At the r2SCAN+rVV10 level, the (11-20) surface of NiFe [P-6m2] (8.6 Å film) shows a magnetization M of 1.8 Bohr magnetons per atom. At the r²SCAN level, the (11-20) surface of AgCrS2 [R3m] (3.5 Å film) shows a magnetization M of 0.8 Bohr magnetons per atom. At the LDA level, a thin (001)-oriented layer of TiO2 (titanium dioxide) (about 9 Å thick, with selenium in place of the outermost oxygen) shows a magnetization M of 0.1 Bohr magnetons per atom. At the GGA-PBE level, a (11-20)-oriented surface of NiAs-type chromium monotelluride (slab thickness = 8.1 Å) shows a magnetization M of 2.0 Bohr magnetons per atom. According to GGA-PBEsol, the (001) surface of Mo4GaSe8 [F-43m] (5.1 Å film) has a magnetization M of 0.1 Bohr magnetons per atom. According to GGA-PBEsol, a (11-20) film of CoCu (about 7 Å thick, with Ru for the outermost Co) has a magnetization M of 0.8 Bohr magnetons per atom. Measurements on CoNi (alloy, Fm-3m) find a saturation moment per atom of 1.235 μB (magnetic induction). At the WC level, CoNi [R-3m] shows a magnetization M of 1.1 Bohr magnetons per atom. According to GGA-PBEsol, a (110)-oriented surface of FeCoNi2 [Pmmm] (slab thickness = 8.0 Å) has a magnetization M of 1.4 Bohr magnetons per atom.